{"formula": "UPb3Na2Te6", "sg": "C2/m", "xc": "r2SCAN+rVV10", "total magnetic moment per atom [Bohr magnetons per atom]": 0.00}
{"formula": "NiTi3Sb2P6O24", "sg": "R3", "xc": "r2SCAN+U", "total magnetic moment per atom [Bohr magnetons per atom]": 0.11}
{"formula": "PbO", "sg": "Pnma", "experimental value": "PbO (litharge, P4/nmm): density 9.14 g/cm³; PbO (massicot, Pbcm): bulk modulus 22.7 GPa (single crystal, isothermal, single-crystal XRD compression)", "xc": "r2SCAN+rVV10", "shear modulus G [GPa]": 9.9, "elastic modulus [GPa]": 26.6, "Poisson ratio": 0.34, "mass density [g/cc]": 9.87, "B [GPa]": 24.9, "A^U": 7.9}
{"formula": "BiTlBa", "sg": "P3m1", "xc": "r2SCAN+rVV10", "formation enthalpy [eV per atom]": -0.76}
{"formula": "Zn5Cu2Sc", "sg": "Immm", "xc": "DFT-r2SCAN", "dip position in the reflection spectrum [nm]": 410, "minimum reflectance of the dip [%]": 56}
{"formula": "Pt9FeMg2", "sg": "P4/mmm", "xc": "DFT-r2SCAN", "Fe 3d orbital occupancy per atom": 6.4, "occupied Fe 3d band centre relative to E_F [eV]": -4.10, "Pt 5d orbital occupancy per atom": 9.0, "occupied Pt 5d band centre relative to E_F [eV]": -3.45}
{"formula": "B20 RuGe", "experimental value": "band gap 0.15 eV (B20 cubic, ceramic, electrical resistivity)", "xc": "DFT-HSE06", "computed direct band gap [eV]": 0.70, "computed fundamental gap including spin–orbit effects [eV]": 0.51, "computed minimum direct band gap with spin-orbit coupling [eV]": 0.59}
{"formula": "NaFr3Br4", "sg": "Cmmm", "xc": "r2SCAN+rVV10", "electron mass parallel to the b-axis [m_0]": 0.35, "effective electron mass in the a direction [m_0]": 0.36, "electron effective mass m_e* along the c direction [m_0]": 0.36}
{"formula": "InAu5Ba", "sg": "R-3m", "xc": "DFT-r2SCAN", "Ba 5p orbital occupancy per atom": 6.0, "occupied Ba 5p band centre relative to E_F [eV]": -13.63, "Au 5d orbital occupancy per atom": 9.7, "occupied Au 5d band centre relative to E_F [eV]": -4.49, "In 5s orbital occupancy per atom": 1.5, "occupied In 5s band centre relative to E_F [eV]": -5.50}
{"formula": "Rh2BiTe2", "sg": "P6_3/mmc", "xc": "r2SCAN+rVV10", "computed band gap [eV]": 0.00}
{"formula": "RuIr3Cu2B3", "sg": "Amm2", "xc": "DFT-r2SCAN", "net spin moment μ_S from a spin-orbit calculation [μB per formula unit]": 0.00}
{"formula": "Cu2AsTe4", "sg": "P-42m", "xc": "r2SCAN+rVV10", "remark": "metallic, and in good metals electrons carry most of the heat", "K/G": 3.01, "v_l [km/s]": 3.19, "S-wave velocity V_S [km/s]": 1.53, "average acoustic velocity [km/s]": 1.72, "Debye characteristic temperature [K]": 169, "κ_ph,min [W/m-K]": 0.38}
{"formula": "InY6As2Te3", "sg": "C2/m", "xc": "r2SCAN+rVV10", "avg. Bader charge (Y) [e]": 1.71, "avg. Bader charge (In) [e]": -1.94, "avg. Bader charge (As) [e]": -1.97, "avg. Bader charge (Te) [e]": -1.45}
{"formula": "RbMn(CN)3", "sg": "P21/c", "xc": "DFT-r2SCAN", "bulk modulus B_0 [GPa]": 27}
{"formula": "AuPt9Zr2", "sg": "P4/mmm", "xc": "DFT-r2SCAN", "computed band gap [eV]": 0.00}
{"formula": "Sc4RhGa2Al", "sg": "R-3m", "xc": "DFT-r2SCAN", "L*": 75, "CIELAB a*": 1, "b*": 3, "metric chroma C*_ab": 3}
{"formula": "GaPdMg4", "sg": "C2/c", "xc": "DFT-r2SCAN", "Pd 4d partial density of states at the Fermi level per eV per Pd atom": 0.099, "Ga 4s partial density of states at the Fermi level per eV per Ga atom": 0.054, "Ga 4p partial density of states at the Fermi level per eV per Ga atom": 0.66}
{"formula": "C16H22Cl2N2O6PdS2", "sg": "P-1", "xc": "r2SCAN+rVV10 shifted to the HSE06 gap", "refractive index at 589 nm in a direction 42° from the a axis": 1.61, "refractive index at 589 nm at 20° to the c axis": 1.86, "index of refraction at 48° to the b-axis for a wavelength of 589 nm": 1.88}
{"formula": "FeO(SO4)", "sg": "C2/c", "xc": "r2SCAN+U", "K/G": 1.61, "v_l [km/s]": 5.70, "S-wave velocity V_S [km/s]": 3.32, "average acoustic velocity [km/s]": 3.69, "Debye characteristic temperature [K]": 484, "κ_ph,min [W/m-K]": 1.3}
{"formula": "SrFrAsO4", "sg": "P2_1/m", "xc": "DFT-r2SCAN", "convex hull distance ΔE_hull [meV per atom]": 16, "mass density [g/cc]": 5.20, "formation energy with SOC [eV per atom]": -2.223}
{"formula": "InPdLa2", "sg": "P4/mmm", "xc": "DFT-r2SCAN", "principal component of the electric field gradient at the lanthanum site [×10²¹ V/m²]": -0.90, "electric field gradient asymmetry η at the lanthanum nucleus": 0.00, "La quadrupolar coupling constant C_Q (absolute value) [MHz]": 4.46, "highest-frequency La NQR line [MHz]": 0.956, "principal component of the electric field gradient at the palladium site [×10²¹ V/m²]": 1.24, "electric field gradient asymmetry η at the palladium nucleus": 0.00}
{"formula": "MoInAgO5", "sg": "C2/c", "xc": "DFT-r2SCAN", "mass density [g/cc]": 5.55}
{"formula": "SnSrF4", "sg": "P4/nmm", "xc": "r2SCAN+rVV10", "effective mass of holes in the a–b plane [m_0]": 2.0, "hole effective mass along [001] [m_0]": 23}
{"formula": "Sr(AsF6)2", "sg": "Pm-3m", "xc": "r2SCAN shifted to the HSE06 gap", "static refractive index n(0)": 1.38, "high-frequency dielectric constant": 1.89, "index of refraction n for 589 nm light": 1.38, "Abbe's number": 94, "photon energy at which the direct absorption coefficient reaches 1 μm⁻¹ [eV]": 8.10, "computed absorption threshold measured from the band-gap energy [eV]": 0.84}
{"formula": "NiCo6La12", "sg": "Im-3", "xc": "DFT-r2SCAN", "average Bader volume per La atom [Å³]": 27.9, "average Bader volume per Co atom [Å³]": 21.8, "average Bader volume per Ni atom [Å³]": 36.0}
{"formula": "W3O6(P2O7)", "sg": "P21/m", "xc": "r2SCAN+U", "W 5d partial density of states at the Fermi level per eV per W atom": 0.090, "P 3p partial density of states at the Fermi level per eV per P atom": 0.001, "O 2p partial density of states at the Fermi level per eV per O atom": 0.007}
{"formula": "Au6Cu5Pt", "sg": "Immm", "xc": "DFT-r2SCAN", "real part ε_1 of the complex permittivity for 633 nm light": -9.9, "ε_2 at 633 nm": 12}
{"formula": "K2Ge3Te5", "sg": "C2/m", "xc": "r2SCAN shifted to the HSE06 gap+SOC", "static refractive index n(0)": 4.06, "high-frequency dielectric constant": 16.5, "index of refraction n for 589 nm light": 3.02, "Δn (long-wavelength limit)": 2.233, "Δn(589 nm)": 0.764, "photon energy at which the direct absorption coefficient reaches 1 μm⁻¹ [eV]": 0.39}
{"formula": "Sn3AlSr3", "sg": "C2/m", "xc": "DFT-r2SCAN", "formation enthalpy [eV per atom]": -0.65}
{"formula": "Ir5B4", "sg": "P6_3/mmc", "xc": "DFT-r2SCAN", "real part ε_1 of the complex permittivity for 633 nm light": 1.1, "ε_2 at 633 nm": 16}
{"formula": "ZnMgLa2S5", "sg": "Cmc2_1", "xc": "DFT-r2SCAN", "C11 [GPa]": 153, "C12 [GPa]": 48.0, "C13 [GPa]": 50.4, "C22 [GPa]": 121, "C23 [GPa]": 50.8, "C33 [GPa]": 119}
{"formula": "Ga8PtSc2", "sg": "P4/mmm", "xc": "DFT-r2SCAN", "remark": "metallic, and in good metals electrons carry most of the heat", "K/G": 2.50, "v_l [km/s]": 4.38, "S-wave velocity V_S [km/s]": 2.24, "average acoustic velocity [km/s]": 2.51, "Debye characteristic temperature [K]": 289, "κ_ph,min [W/m-K]": 0.74}